| formula | space group | system | experiment | functional | result |
|---|---|---|---|---|---|
| Nb2AsP3 | Cm | -2.25% uniaxial strain along [001], other dimensions held | - | DFT-PBEsol | energy difference ΔE with respect to the unstrained lattice 8.116 meV atom⁻¹; axial stress under uniaxial loading (tensile positive) -6.962 GPa |
| Co10NiPd | P3m1, #156 | - | - | DFT-PBE | crystallographic density D_x 9.233 g/cm³; average nearest-neighbor distance 2.460 Å; lattice parameter along the a axis 2.535 Å; c-axis lattice parameter 24.39 Å; avg. NN distance at the Pd site (12 neighbors) 2.609 Å |
| MnS | Cmc21 | +1% uniaxial strain along [001] | - | vdW-DF-cx | magnetic moment 0.00 Bohr magnetons per atom |
| Ti4CN3 | Cmmm, #65 | (100)-plane biaxial strain: -1% | - | GFN1-xTB (tight binding) | cell volume per atom 9.3 Å³/atom |
| CuSe | P63/mmc, #194 | NiAs-type before relaxation | - | rev-vdW-DF2 | density of states within about 0.2 eV of the Fermi energy 0.569 states/eV per atom; Fermi-surface average of v_F 6.218 10⁵ m/s |
| Nb2O4Se | C2/m, #12 | at 6 gigapascals | - | DFT-PBEsol | lattice parameter along the a axis 8.657 Å; lattice parameter b 7.306 Å; c-axis lattice parameter 5.659 Å; crystallographic density D_x 3.866 g/cm³; average nearest-neighbor distance 1.957 Å; avg. NN distance at the Nb site (4 neighbors) 1.882 Å |
| ordered Si0.5Ge0.5 | R3, #146 | - | Si0.5Ge0.5 (alloy, amorphous): optical gap = 1.43 eV (film, hydrogenated a-Si,Ge:H, about 50 at.% Ge, magnetron sputtered, Tauc plot) | PW91 | calculated E_gap 0.00 eV |
| InGa3TeSe3 | P3m1, #156 | - | - | PBE+D3(BJ) | cell volume per atom 26.9 Å³/atom |
| PdCoNi2 | F-43m, #216 | - | - | optB88-vdW | density of states within about 0.2 eV of the Fermi energy 1.351 states/eV per atom; Fermi-surface average of v_F 2.170 10⁵ m/s; DOS spin polarization near E_F -74.77 %; largest on-site spin moment 1.950 μ_B |
| RuCu9Al2 | P-3m1, #164 | at 2.5 gigapascals | - | LDA (VWN) | density of states within about 0.4 eV of the Fermi energy 0.468 states/eV per atom |
| Fe2TiO5 | Cmc21, #36 | uniaxial strain ε = +3% along [100] | unstrained Fe2TiO5 (C2/c): volume = 10.43 Å³/atom (diffraction) | PET-OMat-S (machine-learned potential) | cell volume per atom 11.9 Å³/atom |
| MnFeNi | P3m1 | - | - | DFT-PBEsol | lattice parameter along the a axis 2.428 Å; c-axis lattice parameter 5.978 Å; crystallographic density D_x 9.221 g/cm³; average nearest-neighbor distance 2.368 Å |